First-principles data

At the PBEsol level, SrAg2F8 (I422, tetragonal) (remark: doubtful: two programs disagree under PBEsol) shows a reflectance at 589 nm of 10.06 %.
According to BEEF-vdW, Cs2ZnSi (Cmcm, orthorhombic) has a ΔHf of -0.03 eV per atom.
According to PBEsol, Ti5In2 (C2/m, monoclinic) (-3% uniaxial strain along [001]) has an electronic DOS in a window of about ±0.2 eV centered on the Fermi energy of 1.064 states/eV per atom, an energy difference ΔE with respect to the unstrained lattice of 5.705 meV per atom and an axial stress under uniaxial loading (tensile positive) of -3.033 GPa.
At the rev-vdW-DF2 level, Cu2B2S2TeSe (C2, monoclinic) shows a ΔHf of -0.18 eV per atom.
At the PET-MAD-S 1.6+D3(BJ) (machine-learned potential) level, CO2 (P42/mnm, tetragonal) (at 4 GPa) (remark: without LO-TO splitting) shows a highest optical phonon frequency at Γ of 2310 1/cm. Experiment gives CO2 (alpha-CO2 (cubic), Pa-3) a highest zone-centre phonon of 2344 cm⁻¹ (film, 65 K, infrared transmission spectroscopy).
At the PBEsol level, MnFe5Ga2 (I4/mmm) shows an electronic DOS in a window of about ±0.2 eV centered on the Fermi energy of 1.096 states/eV per atom, a spin polarization ratio near the Fermi energy of 7.04 %, a largest local magnetic moment (spin contribution) of 2.337 μ_B, a spin-orbit-induced magnetic anisotropy energy (positive for an easy axis) of -0.020 meV per atom, a K_MCA (> 0 for an easy axis) of -0.272 MJ/m³ and an orbital magnetic moment of the most magnetic element of 0.045 μ_B.
At the HSE06 level, Sr2FeNbO6 (C2/m) (remark: not the ground state) shows a largest local magnetic moment (spin contribution) of 4.182 μ_B.
According to MACE-MPA-0 (machine-learned potential), LaCoGe (P4/nmm) has a ΔHf of -0.61 eV per atom.
According to HSEsol, Mn2MoN (P-6m2, hexagonal) has a theoretical bandgap energy of 0.00 eV.
According to mBJ, Rb2CaMgAs2 (P-4m2, tetragonal) (remark: doubtful) has a directional harmonic mean hole mass ⟨1/mh*⟩⁻¹ of 2.386 m_0.
At the PBEsol level, Pd5In2 (Cccm, orthorhombic) shows an electronic DOS in a window of about ±0.4 eV centered on the Fermi energy of 0.395 states/eV per atom.
At the SCAN level, K2NaLaF6 (P4/mbm, tetragonal) (remark: doubtful: it includes the strain energy of another functional's geometry) shows a relative energy vs. I4/m ordering of 35.77 meV per atom.
At the LDA level, CoCu3C6N6 (P-31m) (on the lattice of CoAg3C6N6) shows a theoretical minimum direct energy gap of 2.245 eV.
According to HSE06, CaIn5O8 (F-43m, cubic) (at 15 GPa) has an electronic DOS in a window of about ±0.4 eV centered on the Fermi energy of 0.072 states/eV per atom.
At the PBEsol level, In2Al5P3As4 (R3m, rhombohedral) shows a mean atomic volume of 23.2 Å3/atom.
According to HSE06, Pb3In4O9 (R32) (on the lattice of Ba3In4O9) has a theoretical bandgap energy of 2.95 eV.
According to PBEsol, Fe4IrRhSi2 (P-4m2, tetragonal) has a ΔHf of -0.39 eV per atom.
According to PBEsol, Nb2V2Si4As3P (I4mm) has a ΔHf of -0.61 eV per atom.
At the LDA level, TaNb2W4Cu (R-3m, rhombohedral) shows an electronic DOS in a window of about ±0.2 eV centered on the Fermi energy of 0.569 states/eV per atom.
According to PBEsol, Ge2SnSSe2 (Imm2, orthorhombic) (remark: doubtful: it relaxed to a cell whose proportions differ from the given one's by over 8%) has a mean atomic volume of 22.6 Å3/atom.
At the PBEsol level, Al5N3PAs (Imm2, orthorhombic) (-0.5% biaxial strain in the (010) plane) shows a mean atomic volume of 14.0 Å3/atom.
At the SCAN level, In2B2Sb3As (P3m1, trigonal) shows an electronic DOS in a window of about ±0.2 eV centered on the Fermi energy of 0.178 states/eV per atom.
According to SevenNet-l3i5 (machine-learned potential), LaTaN2O (Fmmm, orthorhombic) has a mean atomic volume of 13.3 Å3/atom.
At the HSE06 level, LiGaSnSe4 (I-4, tetragonal) shows a ΔHf of -0.76 eV per atom.
According to BEEF-vdW, V2Pt3 (Immm, orthorhombic) (at 1.5 GPa) has an electronic DOS in a window of about ±0.2 eV centered on the Fermi energy of 0.896 states/eV per atom.
According to r2SCAN, Hg6SSeTe4 (P3m1, trigonal) has a mean atomic volume of 33.0 Å3/atom.
According to SevenNet-0 (machine-learned potential), AgAu2InSb2 (P-4m2, tetragonal) (remark: doubtful: it relaxed to a cell whose proportions differ from the given one's by over 8%) has a mean atomic volume of 24.6 Å3/atom.
At the r2SCAN level, LaZnGa3 (I-4m2) (+3.6% shear strain between [100] and [001]) shows a mean nearest-neighbour distance of 2.662 Å, a d_min(La–first shell) of 3.266 Å and a distance from lanthanum to the furthest atom in its first coordination sphere of 3.548 Å.
According to PBEsol, MnFe8Pt2Pd (Amm2, orthorhombic) (remark: not the ground state) has an electronic DOS in a window of about ±0.4 eV centered on the Fermi energy of 1.239 states/eV per atom, a spin polarization ratio near the Fermi energy of -25.40 % and a largest local magnetic moment (spin contribution) of 3.114 μ_B.
According to HSE06+D3, HgB2C8N8 (P-3m1, trigonal) (at 0.5 GPa) has a volumetric strain of -2.710 %.
At the HSEsol level, C18H4Br4N4S4 (P-1, triclinic) (at 2 GPa) shows a theoretical bandgap energy of 1.89 eV.
At the HSE06 level, Cd4ZnS5 (I-4m2) (-0.8% biaxial strain in the (001) plane) (remark: doubtful) shows an imaginary refractive index (589 nm) of 0.001.